Compound & Symmetry & Case & experiment & Functional & Remark & Average volume per atom [Å³ per atom] \\
\hline
N3 Y2 Zr1 & #164 & at 12 GPa & - & DFT (PBEsol) & - & 12.6 \\
rock-salt MgSe & - & +1.2% uniaxial strain along [001] & - & PET-OMAD-S (machine-learned potential) & - & 20.3 \\
Pt1 Si1 Sn2 Sr1 & #107 & - & - & r2SCAN meta-GGA & - & 23.4 \\
Ba5In & P4/mmm & +1.2% biaxial strain in the (100) plane & - & r2SCAN+SOC & - & 58.5 \\
Cd1 O1 & #194 & - & Cd1 O1 (Fm-3m): volume 12.95 Å³/atom (diffraction) & r2SCAN meta-GGA & - & 15.5 \\
Na2PtI6 & R-3 & +3% uniaxial strain along [11-20] & - & HSE06+D3(BJ) & - & 32.9 \\
Ni4MnGe3 & Im-3m & - & - & DFT (PBEsol) & not the ground state & 12.0 \\
ordered Ta0.5Nb0.5 & #11 & - & - & AM05 & - & 17.6 \\